How well do first-principles methods describe delafossite AgInO2 (R-3m)?

Highest zone-center phonon (calculated without LO-TO splitting). Calculations give 569.9 cm⁻¹ with DFT (PBE), 594 cm⁻¹ with vdW-DF-cx, 625.6 cm⁻¹ with DFT-LDA, 521.6 cm⁻¹ with MACE-MPA-0 (machine-learned potential), 593.5 cm⁻¹ with PET-OMAD-S (machine-learned potential), 610.4 cm⁻¹ with r2SCAN meta-GGA, 616.2 cm⁻¹ with HSE06 hybrid DFT, 603.5 cm⁻¹ with SOGGA, 545.4 cm⁻¹ with SevenNet-0 (machine-learned potential), 598.4 cm⁻¹ with WC, 561.9 cm⁻¹ with PET-OMat-S (machine-learned potential), 600.8 cm⁻¹ with DFT (PBEsol), 624 cm⁻¹ with r2SCANh and 582.8 cm⁻¹ with PET-OMat-S+D3(BJ) (machine-learned potential). Experiment gives 614 cm⁻¹ (3-layer polytype, powder, Raman).

Lattice constant a. Calculations give 3.296 Å with HSE06 hybrid DFT, 3.283 Å with DFT (PBEsol), 3.294 Å with PBE0, 3.243 Å with DFT-LDA, 3.288 Å with revTPSS, 3.29 Å with r2SCAN meta-GGA, 3.283 Å with vdW-DF-cx, 3.337 Å with DFT (PBE), 3.271 Å with r2SCAN+D4, 3.299 Å with vdW-DF3-opt2, 3.388 Å with BLYP, 3.279 Å with MS2, 3.314 Å with optB88-vdW and 3.338 Å with B3LYP. Measurements give 3.276 Å (3-layer polytype, powder X-ray diffraction) and 3.277 Å (3-layer polytype, powder XRD).

Lattice constant c. Calculations give 19.01 Å with revTPSS, 18.61 Å with DFT-LDA, 19.23 Å with revPBE, 19.09 Å with DFT (PBE), 18.92 Å with vdW-DF-cx, 18.82 Å with DFT (PBEsol), 19.07 Å with B3LYP, 18.81 Å with HSE06+D3, 18.92 Å with r2SCAN+D4, 18.99 Å with rev-vdW-DF2, 18.96 Å with r2SCAN meta-GGA, 18.89 Å with HSE06 hybrid DFT, 18.89 Å with PBE0 and 18.82 Å with AM05. Experiment gives 18.878 Å (diffraction) and 18.887 Å (3-layer polytype, powder XRD).